[DFT-PBEsol] SrMgSe2 (R-3m) (remark: without LO-TO splitting): top zone-centre optical mode = 253 cm^-1
[r²SCAN+rVV10] BiAsSeTe2 (R-3m): lowest zone-centre optic mode frequency (negative when imaginary) = 14.77 cm^-1
[DFT-PBEsol] La2Ir (Pnnm): computed band gap = 0.00 eV
[MACE-MPA-0+D3(BJ) (machine-learned potential)] CaN2Cl2 (C2/m), under biaxial strain of +0.8% in the (001) plane: volume = 27.3 A^3/atom
[EAM (force field)] MgPtPdAu (Pmmm) (remark: doubtful: it relaxed to a cell whose proportions differ from the given one's by over 8%): volume = 16.5 A^3/atom
[DFT-PBEsol] CuAu-type CuInSe2, under biaxial strain of -1.5% in the (001) plane: volume = 23.9 A^3/atom [experiment: unstrained CuInSe2 (I-42d): volume 24.29 Å³/atom (diffraction)]
[DFT-HSE06] TaV5 (Cmmm), at the lattice parameters of TaW5: computed band gap = 0.00 eV
[DFT-r2SCAN] PbTe3 (P4/mmm): density = 7.261 g/cm^3, mean distance to the closest neighbouring atom = 3.208 angstrom, a-axis length = 4.537 angstrom, unit-cell edge length c = 6.555 angstrom, average distance from the Pb site to its 6 nearest neighbors = 3.231 angstrom
[HISS] Ti3Sn (Pm-3m): electronic DOS in a window of about ±0.4 eV centered on the Fermi energy = 0.780 states/eV per atom
[DFT-HSE06] KNa3H2O2Cl2 (Pm): computed band gap = 5.55 eV
[DD-RSH-CAM] KIF6 (R-3): computed smallest valence-to-conduction band gap at the same k-point = 7.697 eV
[DFT-PBEsol] Ga2NP (R3m): volume = 15.5 A^3/atom
[HISS] V2S3 (R-3c): volume = 14.9 A^3/atom
[DFT-r2SCAN] NbWMoFe (Imm2): a-axis length = 4.423 angstrom, cell length b = 4.424 angstrom, unit-cell edge length c = 6.257 angstrom, density = 11.62 g/cm^3, mean distance to the closest neighbouring atom = 2.709 angstrom, average distance between Fe and its 8 nearest neighbours = 2.709 angstrom
[DFT-r2SCAN] Na2AgBr3 (I4/mmm): relative permittivity ε_r (electronic contribution, averaged over directions) = 3.448, mean long-wavelength refractive index = 1.857, optical anisotropy Δn (n_e − n_o) = -0.039
[HSE06+D3(BJ)] HfTe2 (P6_3mc), under 4.5 GPa: volume = 25.9 A^3/atom
[PBEsol+DMFT] Ti4CN3 (Pmmm): largest lasting magnetic moment of any d shell in the paramagnetic regime = 0.110 μ_B, maximum short-time (τ = 0) d-shell moment = 1.454 μ_B, ratio of the quasiparticle effective mass to the band mass = 1.158
[DFT-PBEsol] AuGaO2 (R-3m), at 15 GPa: computed band gap = 0.00 eV
[PBEsol+D3(BJ)] chalcopyrite MgSiAs2 (I-42d): volume = 22.7 A^3/atom
[DFT-PBEsol] HfTiZnIn (P4mm), +2.4% biaxial strain in the (001) plane: volume = 18.0 A^3/atom
[DFT-HSE06] KMgSb (P4/nmm): computed band gap = 1.88 eV
[DFT-PBEsol] Ba2SeF2 (I4/mmm): mean long-wavelength refractive index = 2.049, optical anisotropy Δn (n_e − n_o) = -0.170
[PET-OMAD-S (machine-learned potential)] Hf2TiC3 (I4/mmm): lowest zone-centre optic mode frequency (negative when imaginary) = 125.4 cm^-1
[AM05] SbRh3 (Pm-3m), at the lattice parameters of VRh3: electronic DOS in a window of about ±0.2 eV centered on the Fermi energy = 0.549 states/eV per atom, Fermi-surface average of v_F = 3.558 10⁵ m/s
[rVV10] AlFBrI (R3m): volume = 22.2 A^3/atom
[DFT-PBEsol] Ag2Al2Se3S (C2): Debye temperature from elastic wave velocities = 227.3 K
[DFT-r2SCAN] MgHgZn3S5 (R3m), at the lattice parameters of CdHgZn3S5: computed band gap = 1.33 eV
[DFT-HSE06] MnRh2Ga (Fm-3m), -1.5% axial strain in the [001] direction: lowest zone-centre optic mode frequency (negative when imaginary) = 190.4 cm^-1
[vdW-DF-cx] YScCu2Ga2 (P-3m1): volume = 17.6 A^3/atom
[DFT-PBEsol] Na2PdPtP2S8 (Fmmm): volume = 23.1 A^3/atom
[DFT-r2SCAN] MgCdGe2P3As (P1): lowest zone-centre optic mode frequency (negative when imaginary) = 73.93 cm^-1, relative permittivity ε_r (electronic contribution, averaged over directions) = 9.995, mean long-wavelength refractive index = 3.161
[DFT-r2SCAN] Fe2Co3Mn (P4mm): heat of formation = 0.04 eV per atom